First-principles data

intermetallic BaPdBi2 (Cmcm, orthorhombic) / optB88-vdW (remark: doubtful: it includes the strain energy of another functional's geometry) / E_f -0.6 eV per atom
YCuMnGe2 (I-4m2) / HSE06 / elastic modulus C13 59.62 GPa / elastic modulus C33 154.5 GPa / elastic modulus C44 53.97 GPa / largest local magnetic moment (spin contribution) 4.072 μB / Poisson's ratio (Voigt–Reuss–Hill average) 0.255 / polycrystalline longitudinal sound velocity 4.915 km/s
TlGaCl3F3 (P1, triclinic) / TM / calculated E_gap 1.3 eV
Sr2Zn4AlInSi2 (C2, monoclinic) / PBEsol / ρ 5.315 g/cm3 / average nearest-neighbor distance 2.654 Å / cell length a 6.003 Å / unit cell dimension b 11.03 Å / c-axis lattice parameter 5.992 Å / angle β between the conventional lattice vectors a and c 90.67 degrees
tetragonal LaVO4 / PET-OMAD-S (machine-learned potential) (remark: without LO-TO splitting) / highest optical phonon frequency at Γ 842 cm^-1; vs experiment: LaVO4 (monazite, P21/c): highest zone-centre phonon 881 cm⁻¹ (infrared)
CsRb2SbF6 (R3, rhombohedral) / CAM-B3LYP / calculated E_gap 8.6 eV
InTaO4 (Cmmm), -1% uniaxial strain along [100] / LDA / mean atomic volume 12 Å³ per atom; vs experiment: unstrained InTaO4 (P2/c): volume 11.98 Å³/atom (diffraction)
barium rhenium hydride Ba2ReH7 (Cm, monoclinic), -0.8% equibiaxial strain in (001) / HSE06 / calculated E_gap 2.4 eV
MgHgTe2 (P-4m2), +0.5% biaxial strain in the (001) plane / HSE06 / frequency of the lowest Γ-point optical mode (negative values denote imaginary frequencies) 35.21 cm^-1
La2YScO8 (Cm) / r2SCAN+D3(BJ) / E_f -3.1 eV per atom
barium gallium arsenide BaGaAs (P3m1, trigonal) / r2SCAN / directional harmonic mean hole mass ⟨1/mh*⟩⁻¹ 0.322 m_e / Hill shear modulus 22.80 GPa / polycrystalline Young's modulus (Hill) 57.81 GPa / elastic modulus C11 70.28 GPa / elastic modulus C12 24.10 GPa
palladium germanide Pd5Ge (C2/m, monoclinic) / optB88-vdW (remark: doubtful: it includes the strain energy of another functional's geometry) / E_f -0.2 eV per atom